Computed values

Experimentally, unstrained SiC (4H, P63mc) has a static permittivity of 9.7 (300 K). With PBEsol, we obtain for 33R-SiC (space group R3m) (+1% biaxial strain in the (11-20) plane) a static dielectric constant of 11.

Calculations on BaSrAuP (space group F-43m) with HSE06 yield a lowest optical phonon frequency at Γ (imaginary shown as negative) of 68.23 1/cm.

With r²SCAN, we obtain for hexagonal ordered W0.5Mo0.5Rh3 (space group P-6m2, hexagonal) a room-temperature resistivity of 21 uOhm cm.

With LDA, we obtain for ScTaO4 (space group I41md) (on the lattice of GaTaO4) a calculated minimum direct energy gap of 3.544 eV.

Calculations on cubic Sc2TiAl (space group Fm-3m, cubic) with LDA yield a DOS within ~0.2 eV of EF of 1.240 states/eV per atom, a Fermi velocity averaged over the Fermi surface of 2.395 10⁵ m/s, a DOS spin polarization near EF of 41.67 % and a largest atomic spin magnetic moment of 1.336 μB.

Calculations on rhombohedral Fr4ZnAs2 (space group R-3m, rhombohedral) (on the lattice of Fr4ZnP2) with HSE06 (remark: without LO-TO splitting) yield a highest optical phonon frequency at Γ of 327 1/cm.

Calculations on cubic Ag3VTe4 (space group P-43m, cubic) (+2% biaxial strain in the (110) plane, other dimensions held) with HSE06 yield a calculated minimum direct energy gap of 1.457 eV, a strain energy Es of 3.239 meV per atom and a ⟨σ∥⟩ (tension positive) of 0.736 GPa.

Calculations on Lu10CuAu (space group I4/mmm) with PET-OMat-S (machine-learned potential) yield a Voigt–Reuss–Hill shear modulus of 25.81 GPa, a Young's modulus (Voigt–Reuss–Hill average) of 65.80 GPa, an elastic stiffness constant C11 of 78.22 GPa, an elastic stiffness constant C12 of 33.27 GPa, an elastic stiffness constant C13 of 37.83 GPa and an elastic stiffness constant C33 of 64.73 GPa.

With HSE06, we obtain for Ba2Sr2P2O (space group I4/mmm) (+1% biaxial strain in the (001) plane) a lowest optical phonon frequency at Γ (imaginary shown as negative) of 50.31 1/cm.

Calculations on RbKAuP (space group P21/m) with LDA yield a calculated minimum direct energy gap of 0.733 eV.

With PBEsol, we obtain for tetragonal Sm2ZnGa (space group P4/mmm, tetragonal) a theoretical density of 7.610 g/cm³, a nearest-neighbor distance averaged over all atoms of 3.133 Å, a lattice parameter along the a axis of 3.620 Å, a unit-cell parameter c of 7.256 Å and a ⟨d⟩ from the Ga site to its 14 NNs of 3.341 Å.

With r²SCAN+rVV10, we obtain for monoclinic In3Ga4SbAs6 (space group Cm, monoclinic) a calculated electronic band gap of 0.0 eV.

Calculations on RuFeO3 (space group Amm2) with SevenNet-0 (machine-learned potential) (remark: not the ground state; doubtful: it relaxed to a cell whose proportions differ from the given one's by over 8%) yield a lowest optical phonon frequency at Γ (imaginary shown as negative) of 107.9 1/cm.

With r²SCAN, we obtain for PtPd3Mn4 (space group I4/mmm) (-3.6% uniaxial strain along [100]) (remark: doubtful) a strain energy Es of 8.427 meV per atom.

With r²SCAN, we obtain for tetragonal Cs2TiIBr4Cl (space group I4mm, tetragonal) a static dielectric constant of 8.

Calculations on Cr2FeCo3Ga2C2 (space group Fmmm) with r²SCAN yield a mean atomic volume of 11 A^3/atom.

Calculations on orthorhombic TiPt4Al (space group Cmmm, orthorhombic) (+1% biaxial strain in the (001) plane) with HSE06 yield a lowest optical phonon frequency at Γ (imaginary shown as negative) of 59.01 1/cm.

Calculations on CrFeCoGe (space group F-43m) with PET-OMat-S (machine-learned potential) yield a speed of sound (longitudinal, polycrystalline) of 5.170 km s⁻¹, a polycrystalline transverse sound velocity of 2.691 km s⁻¹ and an elastic Debye temperature θD of 390.9 K.

With PBEsol, we obtain for tetragonal LaZn3Si (space group P4mm, tetragonal) an ab-plane ρ × λ of 18.24 10⁻¹⁶ Ω m², a ρλ along the c-axis of 18.91 10⁻¹⁶ Ω m², a Poisson's ratio (Voigt–Reuss–Hill average) of 0.210, a speed of sound (longitudinal, polycrystalline) of 5.086 km s⁻¹, a polycrystalline transverse sound velocity of 3.080 km s⁻¹ and an elastic Debye temperature θD of 384.9 K.

In the lab, Ca2Nb2O7 (Pna21) shows a volume of 12.73 Å³/atom (293 K, diffraction). Calculations on Ca2Nb2O7 (space group C2/m) with r²SCAN yield a mean atomic volume of 16 A^3/atom.

Calculations on rhombohedral In2Ga2S3Se (space group R3m, rhombohedral) (+2% biaxial strain in the (0001) plane) with r²SCAN+D3(BJ) yield a lattice parameter along the a axis of 3.849 Å, a unit-cell parameter c of 47.51 Å, a theoretical density of 4.447 g/cm³, a nearest-neighbor distance averaged over all atoms of 2.474 Å, a distance from indium to the closest atom in its first coordination shell of 2.515 Å and a longest In bond length in the first coordination shell of 2.789 Å.

Calculations on Sn4S7O (space group P1) with HISS yield a mean atomic volume of 28 A^3/atom.

Calculations on triclinic AuSeCl (space group P-1, triclinic) (on the lattice of AuSCl) with r²SCAN+D3(BJ) (remark: without LO-TO splitting) yield a highest optical phonon frequency at Γ of 342 1/cm.

With HSE06, we obtain for orthorhombic Co2C (space group Pnnm, orthorhombic) (-1.2% uniaxial strain along [100]) (remark: without LO-TO splitting) a highest optical phonon frequency at Γ of 669 1/cm.